Computed values

## MgZnO2 (C2/m), [010] axis strained uniaxially by -1%
HSEsol results
calculated lowest direct band-gap energy E_dir: 4.226 eV
experimental value: MgZnO2 (alloy, P63mc): band gap 4.5 eV (film)

## α-ZnCl2
WC results
remark: doubtful: it relaxed to a cell whose proportions differ from the given one's by over 8%
cell volume per atom: 26.9 Å3/atom
experimental value: ZnCl2 (P21/c): volume 25.10 Å³/atom (diffraction)

## MgZn5Se4Te2 (P3m1)
PBEsol+D3 results
formation enthalpy: -0.52 eV atom⁻¹

## PbHg2ZnTe4 (P-4m2)
DFT-PBEsol results
cell volume per atom: 35.4 Å3/atom

## AgCuTl2Se4 (I-42m)
DFT-r2SCAN results
average DOS within approximately ±0.4 eV of the Fermi level: 0.205 states/eV per atom
highest phonon frequency at q = 0 for the cell used in the calculation: 187.5 1/cm

## SrRh4P3 (P4/mmm)
DFT-r2SCAN results
cell volume per atom: 16.6 Å3/atom

## YTl2BiSeS3 (Pm)
DFT-PBEsol results
remark: doubtful
total (electronic + ionic) dielectric constant: 43.3

## IrRh3 (Pm-3m)
BLYP results
remark: doubtful: it includes the strain energy of another functional's geometry
formation enthalpy: 0.06 eV atom⁻¹

## A15 V3Au (Pm-3n)
DFT-HSE06 results
average DOS within approximately ±0.2 eV of the Fermi level: 0.933 states/eV per atom

## Pt3Pd3Ag3In2Ga (Cmm2)
HSEsol results
cell volume per atom: 15.8 Å3/atom

## Pb2CuO2F2 (I4/mmm)
PBEsol+DMFT results
largest lasting magnetic moment of any d shell in the paramagnetic regime: 0.802 μ_B
max. instantaneous d moment: 0.921 μ_B

## Ag2CdSiSTe3 (Cm)
DFT-PBEsol results
calculated band-gap energy: 0.34 eV